Q: What does DFT-PBE give for ordered Cd0.5Zn0.5Te (P-4m2) (remark: without LO-TO splitting)?
A: The top zone-centre optical mode is 159 cm-1.

Task: estimate the DFT-PBEsol result for alpha-cesium chloride (at p = 1 GPa).
Answer: unit-cell parameter a 4.007 Å, calculated density 4.345 g/cm3, mean distance to the closest neighbouring atom 3.470 Å, minimum distance from Cl to its nearest neighbors 3.470 Å, maximum first-shell Cl–neighbour separation r_max 3.470 Å and (V − V_0)/V_0 -4.643 %
Experimentally, CsCl (Pm-3m) at ambient pressure has a = 4.115 Å (diffraction) and a density of 3.9 g/cm³.